DFT results

TiWCo8Al2 (P3m1), neutral Al vacancy (next to 3 Al, 12 Co and 1 Ti), 36-atom cell by r²SCAN => density of states within about 0.4 eV of the Fermi energy 0.939 states/eV per atom, spin polarisation near the Fermi level -37.75 %, net μ_spin per cell 38.63 μB, largest on-site spin moment 1.813 μB
Pd2InF8 (C2/m), O substituting for F (site 3 of 3), 1 in 24 by r²SCAN (remark: doubtful: the average over energy may be far from the value at the Fermi level itself, and can even change the other way) => density of states within about 0.4 eV of the Fermi energy 0.277 states/eV per atom
BaAgInP2 (C2/m), (001) surface, 9.1 Å film by r2SCAN+D4 => surface energy σ 0.42 J m⁻²
Au5In2(110) surface (#15), 9.6 Å film by mBEEF => density of states within about 0.2 eV of the Fermi energy 0.311 states/eV per atom
Au2Cu(10-10) surface (#189), 6.5 Å film by r2SCAN+D3(BJ) => surface energy σ 1.53 J m⁻²
Co2PtTe6 (P-31m), (11-20) surface, 13.4 Å film by HISS => calculated band-gap energy 0.00 eV
ordered Cd0.25Zn0.75Se (#25), neutral vacancy on the selenium sublattice (next to 1 Cd and 3 Zn), 32-atom cell by r²SCAN => calculated max. energy gap near EF 1.850 eV, calculated energy gap between occupied and unoccupied states 1.850 eV [experimental value: Cd0.25Zn0.75Se (alloy, F-43m): band gap 2.46 eV (film, 15 K, photoluminescence)]
MgV2O6(001) surface (#15), 5.4 Å film by r²SCAN => average distance from each atom to its closest neighbor 1.714 angstrom, slab thickness between the outermost nuclei 5.584 angstrom, shortest interatomic contact 1.585 angstrom
Pd3AuP8 (R-3) by r²SCAN => lattice parameter a 8.191 angstrom, lattice parameter c 10.06 angstrom
HgAs2(10-11) surface (#164), 5.6 Å film by HSE => calculated band-gap energy 0.00 eV
CsHIF7(010) surface (#2), 15.5 Å film by HSE => electron affinity χ 2.62 eV
NiAuSn3 (#14) by SevenNet-0 (machine-learned potential) => bulk elastic modulus 66 GPa
zircon (ZrSiO4), rhodium on the zirconium site, 1 in 6 by LDA (remark: doubtful: the moment doesn't fit the electron count, so bands are partly filled on this k-mesh) => net μ_spin per cell 3.224 μB, largest on-site spin moment 1.938 μB
Pt5Ag3 (#65) by LDA (remark: doubtful: it includes the strain energy of another functional's geometry) => formation energy per atom 0.07 eV/atom
ScFeSi(100) surface (#139), 7.7 Å film by HISS => density of states within about 0.2 eV of the Fermi energy 0.320 states/eV per atom, spin polarisation near the Fermi level -34.17 %, largest on-site spin moment 2.695 μB
Sc2CuSe (#11), sulfur on the selenium site, 1 in 8 by HSE => substitutional energy -0.53 eV
LiAuH2 (R-3m), (11-20) surface, 11.0 Å film by LDA (remark: doubtful: it includes the strain energy of another functional's geometry) => surface energy σ 0.53 J m⁻²
Ca2Ag (#139), lithium on the silver site, 1 in 9 by PET-OMat-S (machine-learned potential) => substitutional energy 0.73 eV
BaAg10Zn2 (#2), neutral vacancy on the zinc sublattice, 26-atom cell by r²SCAN => density of states within about 0.4 eV of the Fermi energy 0.316 states/eV per atom
Bi2S3 (#159) by GGA-PBEsol => hole effective mass (harmonic mean over directions) 0.472 m0
L12 Ni3In(311) surface, 5.6 Å film by HSE (remark: doubtful) => work function 4.06 eV
ordered GaTe0.5Se0.5, ultrathin sheet by HISS => calculated max. energy gap near EF 2.544 eV, calculated energy gap between occupied and unoccupied states 2.544 eV
MgCd3SSe3 (#6), indium on the cadmium site (site 1 of 3), 16.7% In by r²SCAN => lattice parameter a 7.018 angstrom, lattice constant b 4.291 angstrom, lattice parameter c 7.413 angstrom, mean dopant-site bond length (CN = 4) 2.710 angstrom, change in cell volume per atom 2.196 %
Lu5Tl3 (#193), neutral thallium on the lutetium site (8-fold site), 32-atom cell by r²SCAN => mean outward relaxation of the nearest neighbours around the defect 0.035 angstrom, maximum atomic displacement in the host lattice 0.064 angstrom